Computed values

Compound & Space group & Case & Theory & Remark & Result & lab value \\
\hline
Mo$_{6}$Ni$_{7}$ & R-3m & (10-11) surface plane, 4.0 Å thick & EAM (force field) & - & surface energy 2.26 J/m² & - \\
Ga$_{2}$AlAs$_{3}$ & R3 & Sn incorporated on the Al sublattice (site 1 of 2), on 1 of 8 sublattice sites & r2SCAN+D3(BJ)-ATM & doubtful & substitution energy 2.01 eV & - \\
CuBiO3 & - & (001) film, about 13 Å thick (on the ordered crystal's own axes), with P for the outermost Bi & hybrid DFT (HSE06) & - & calculated band gap 0.98 eV & - \\
ordered In$_{0.2}$Al$_{0.8}$As$_{0.6}$Sb$_{0.4}$ & Cm & - & DFT (r2SCAN) & - & hole mass (harmonic mean over directions) 0.211 m_e & - \\
Cd2ZnSSe2 & Cmc21 & (110) surface, 18.6 Å film & DFT (PBEsol) & - & electron affinity 4.73 eV & - \\
MgZn2S3 & I-4m2 & neutral Cu interstitial, 30-atom cell, from the pure elements & PBEsol+D3(BJ) & doubtful: it includes the strain energy of another functional's geometry & defect formation energy 2.60 eV & - \\
HfTaAg & P4/nmm & Mo incorporated on the Ta sublattice, on 1 of 8 sublattice sites & TM & doubtful: it includes the strain energy of another functional's geometry & substitution energy -0.25 eV & - \\
MnRhCoGe & F-43m & - & DFT (PBEsol) & - & density of states within about 0.4 eV of the Fermi level 0.395 states/eV per atom; spin polarisation near the Fermi level 42.00 %; largest spin moment on one atom 3.342 μB & - \\
Sc$_{2}$Se$_{3}$ & P-3m1 & - & PET-OMAD-S+D3(BJ) (machine-learned potential) & - & volume 22.1 Å³ per atom & - \\
CuSn2SeS3 & R-3m & neutral S vacancy, 28-atom cell, from the pure elements & DFT (r2SCAN) & - & defect formation energy 1.35 eV & - \\
Tl$_{3}$BS$_{3}$ & P2$_{1}$/m & - & hybrid DFT (HSE06) & - & calculated widest gap near the Fermi level 1.559 eV; calculated gap between filled and empty levels 1.559 eV & - \\
In$_{3}$Al$_{2}$NP$_{4}$ & Cm & Fe incorporated on the Al sublattice (next to 4 P), on 1 of 6 sublattice sites & DFT (r2SCAN) & doubtful: the moment doesn't fit the electron count, so bands are partly filled on this k-mesh & net spin moment of the cell 4.877 μB; largest spin moment on one atom 3.567 μB & - \\
La$_{3}$Cu & Pnma & - & MACE-MPA-0 (machine-learned potential) & - & volume 31.2 Å³ per atom & - \\
YTa$_{2}$N$_{4}$ & Cmcm & B incorporated on the N sublattice (next to 3 Ta and 2 Y), on 1 of 24 sublattice sites & DFT (PBEsol) & - & density of states within about 0.4 eV of the Fermi level 0.108 states/eV per atom & - \\
NiO$_{2}$ & - & two-dimensional (2D) nanosheet & DFT (PBEsol) & - & ionization potential 8.05 eV & - \\
PbSnSTe & Cm & (010) surface, 4.3 Å film & r2SCAN+rVV10 & - & calculated band gap 1.54 eV & - \\
Ba2TiNbO6 & Fm-3m & neutral Ba interstitial, 30-atom cell, from the pure elements & MS-B86bl & doubtful: it includes the strain energy of another functional's geometry & defect formation energy 10.97 eV & - \\
CoPt$_{2}$ & I4/mmm & - & DFT (PBEsol) & - & density of states within about 0.2 eV of the Fermi level 0.902 states/eV per atom; mean Fermi velocity 4.470 10⁵ m/s; spin polarisation near the Fermi level -46.33 %; largest spin moment on one atom 1.975 μB & - \\
ordered W$_{0.5}$Mo$_{0.5}$S$_{2}$ & Pc & - & MS-PBEl & - & calculated smallest direct gap 1.708 eV & W0.5Mo0.5S2 (alloy, P63/mmc): smallest direct gap 1.85 eV (photoluminescence) \\
ZnAl$_{2}$SnN$_{4}$ & Pm & neutral Li interstitial defect, simulation box of 32 atoms & DFT (PBEsol) & - & calculated widest gap near the Fermi level 0.843 eV; calculated gap between filled and empty levels 0.000 eV & - \\
V$_{4}$Mo & R-3m & (0001) surface plane, 4.3 Å thick & vdW-DF2 & doubtful: it includes the strain energy of another functional's geometry & surface energy 2.65 J/m² & - \\
Pd$_{5}$Zn$_{6}$ & C2/m & Ni incorporated on the Pd sublattice (site 3 of 3), on 1 of 15 sublattice sites & MACE-MPA-0 (machine-learned potential) & - & substitution energy 0.78 eV & - \\
ordered In$_{0.2}$Ga$_{0.2}$Al$_{0.6}$N & Cm & C incorporated on the N sublattice (next to 2 Al, 1 Ga and 1 In), on 1 of 15 sublattice sites & HISS & - & calculated widest gap near the Fermi level 1.994 eV; net spin moment of the cell 1 μB; largest spin moment on one atom 0.429 μB & - \\
chalcopyrite-type ZnSnSb$_{2}$ & - & Hf incorporated on the Zn sublattice, on 1 of 8 sublattice sites & hybrid DFT (HSE06) & - & calculated widest gap near the Fermi level 0.303 eV; calculated gap between filled and empty levels 0.000 eV & undoped ZnSnSb2 (chalcopyrite, I-42d): band gap 0.4 eV (298 K) \\
ZrSn3Se8 & P2/m & sheet, 2 layers & DFT (LDA) & - & electron affinity 6.12 eV & - \\
Ni$_{13}$Al$_{3}$ & Amm2 & Si incorporated on the Al sublattice (next to 2 Al and 10 Ni), on 1 of 6 sublattice sites & DFT (r2SCAN) & - & density of states within about 0.4 eV of the Fermi level 1.016 states/eV per atom; spin polarisation near the Fermi level -52.99 %; net spin moment of the cell 11.44 μB; largest spin moment on one atom 0.530 μB & - \\
Ti$_{5}$Sn$_{3}$ & P6$_{3}$/mcm & Be incorporated on the Sn sublattice, on 1 of 12 sublattice sites & hybrid DFT (HSE06) & - & density of states within about 0.4 eV of the Fermi level 0.492 states/eV per atom & - \\
Hf2NbAg & P4/mmm & neutral Hf vacancy, 32-atom cell, from the pure elements & DFT (PBEsol) & - & defect formation energy 2.81 eV & - \\
Au$_{5}$Al & P-62m & (10-10) surface plane, 8.6 Å thick & HSE12s & - & calculated band gap 0.00 eV & - \\
Fe$_{3}$CoNi & - & slab cut parallel to the (11-20) plane, ~7 Å thick, outermost Fe replaced by Mn & hybrid DFT (HSE06) & doubtful & work function 3.66 eV & - \\
TiMo$_{2}$TaS$_{8}$ & P-6m2 & Fe incorporated on the Mo sublattice, on 1 of 6 sublattice sites & rVV10 & doubtful & net spin moment of the cell 0.983 μB & - \\
BeCu$_{2}$SnTe$_{4}$ & I-4 & S incorporated on the Te sublattice, on 1 of 16 sublattice sites & DFT (r2SCAN) & - & substitution energy -0.45 eV & - \\